First-principles data

When NaO3I [R3m] is calculated with DFT (r2SCAN), the atomic volume is 17.6 Å³/atom. When NaO3I (Pna21) is measured, the volume is 14.94 Å³/atom (diffraction). We ran PET-MAD-S 1.6 (machine-learned potential) on Zr5N4 [R-3m] and found that its atomic volume is 13.7 Å³/atom. We ran DFT (PBEsol) on Cs2NaMnH6 [P-3m1] and found that its atomic volume is 18.5 Å³/atom. We ran HISS on AlB4NP4 [R3m] and found that its atomic volume is 11.8 Å³/atom. We ran DFT (PBEsol) on Zr2Rh2GaAl [P-6m2] and found that its atomic volume is 16.2 Å³/atom. When TiV2Cu [P4mm] is calculated with DFT (r2SCAN), the atomic volume is 13.8 Å³/atom. When Pb5CdSn2Se8 [Cm] is calculated with DFT (r2SCAN), the atomic volume is 28.2 Å³/atom. When Sr8RuIrO12 [R-3] is calculated with DFT (r2SCAN), the atomic volume is 14.9 Å³/atom. We ran MACE-MPA-0 (machine-learned potential) on CaMg2Hf9C3 [P-3m1] and found that its atomic volume is 19.0 Å³/atom. When La2HfRh4Ge3 [P-4m2] (-2% equibiaxial strain in (100)) is calculated with DFT (r2SCAN), the atomic volume is 18.9 Å³/atom. When KS3 [C2] is calculated with mBEEF, the atomic volume is 32.2 Å³/atom. When Ga4AlSb5 [Cm] is calculated with DFT (LDA), the atomic volume is 27.9 Å³/atom. When HfSn2S2Se4 [Cm] (uniaxially strained by +2.4% along [010]) is calculated with HSE06+D3, the atomic volume is 25.9 Å³/atom. When Ga8Se5S3 [P3m1] (at 1 GPa) is calculated with rVV10, the atomic volume is 23.7 Å³/atom. We ran DFT (r2SCAN) on Cs2CoF5 [P4/mmm] and found that its atomic volume is 21.4 Å³/atom. When In4AlP4Sb [Imm2] is calculated with GAM, the atomic volume is 27.0 Å³/atom. We ran DFT (PBEsol) on U4Te3O4 [I4/mmm] (uniaxially strained by +3% along [001]) and found that its atomic volume is 19.1 Å³/atom. When BaMn2Ge2 [I4/mmm] (non-spin-polarized) is calculated with DFT (r2SCAN), the atomic volume is 20.5 Å³/atom. We ran DFT (PBEsol) on Cu2InGaSe4 [I-4] and found that its atomic volume is 24.2 Å³/atom. When Co3Ag2Cu2 [C2/m] is calculated with hybrid DFT (HSE06) (remark: doubtful), the atomic volume is 13.9 Å³/atom. When Cd4S2SeTe [P3m1] is calculated with DFT (r2SCAN), the atomic volume is 28.4 Å³/atom. We ran HSEsol+SOC on rock-salt GaN and found that its atomic volume is 9.1 Å³/atom. Experimentally, GaN (P63mc) has a volume of 11.52 Å³/atom (diffraction). When NaP3 [C2/m] is calculated with DFT (PBEsol), the atomic volume is 29.4 Å³/atom. When NiRhCu6 [P4/mmm] is calculated with DFT (r2SCAN), the atomic volume is 11.7 Å³/atom.